Simulation summary

Crystal, Space group, System, Theory, Remark, Result, expt.
Ca2Ir2Al, Immm, -0.75% uniaxial strain along [001], MACE-MPA-0 (machine-learned potential), -, strain energy 0.406 meV atom⁻¹; uniaxial stress (tension positive) -0.844 GPa, -
BaScB2O6, R-3, -, SCAN, -, density of electronic states g(E) within roughly 0.2 eV on either side of the Fermi level 0.498 states/eV per atom, -
ordered Ga0.8Al0.2As, I-4, +1.5% (001) biaxial strain, PBEsol, -, harmonic mean of the directional hole effective masses 0.080 m_0; strain energy 3.333 meV atom⁻¹; ⟨σ_∥⟩ (tension positive) 1.573 GPa, -
CoCu5, P2/m, lattice parameters set to AlCu5 values, optB86b-vdW, -, density of electronic states g(E) within roughly 0.2 eV on either side of the Fermi level 0.657 states/eV per atom; spin polarization around the Fermi energy -52.58 %; largest on-site spin moment 1.307 μB, -
ZrSnS4, P-4m2, -, HSE06, -, calculated E_g^dir 1.808 eV, -
Ca4Zn2N2BiSb, P4/mmm, "P4/mmm site ordering, fraction of unlike pairs = 0%", PBEsol, -, V/N 19.9 Å3/atom, -
MgNi5, P-62m, -, PBEsol+SOC, -, magnetization M 0.32 μB/atom, -
HgAlN3O6, R3, -, MACE-MPA-0 (machine-learned potential), -, G_H 3.53 GPa; Young's modulus (Voigt–Reuss–Hill average) 9.17 GPa; elastic modulus C11 10.30 GPa; elastic modulus C12 5.36 GPa; elastic modulus C13 4.74 GPa; elastic modulus C33 19.47 GPa, -
Ti3Cu2AgS8, R-3m, -, r²SCAN+SOC, -, density of electronic states g(E) within roughly 0.4 eV on either side of the Fermi level 0.370 states/eV per atom, -
ScGa6As7, R3m, -, r2SCAN, -, calculated band gap 0.95 eV, -
MoNi2Cu, P4/mmm, -, r2SCAN, -, E_form 0.03 eV atom⁻¹, -
Ba2CoB2O6, R-3m, +2.4% (0001) biaxial strain, optB88-vdW, -, magnetization M 0.27 μB/atom, -
AgAlFBr3, P1, -, SCAN+rVV10, -, harmonic mean of the directional hole effective masses 1.796 m_0, -
C18H10S4, P-1, at 6 GPa, r²SCAN+D3(BJ), -, V/N 9.5 Å3/atom, -
C3H12GaN, R3m, -, HSE06+D3, -, a-axis lattice constant 9.113 Å; lattice constant c 6.623 Å; mass density 1.379 g/cm^3; ⟨d_NN⟩ 1.225 Å; d_min(H–first shell) 1.090 Å; distance from hydrogen to the furthest atom in its first coordination sphere 1.566 Å, "a = 9.297, c = 6.665 Å (150 K, diffraction)"
Co4Au5, I4/mmm, -, EAM (force field), doubtful: it relaxed to a cell whose proportions differ from the given one's by over 8%, elastic modulus C44 70.95 GPa; polycrystalline Poisson's ratio ν (Hill average) 0.383; aggregate compressional wave velocity V_P 3.903 km s⁻¹; polycrystalline shear wave velocity 1.702 km s⁻¹; elastic-constant Debye temperature T_D 235.3 K, -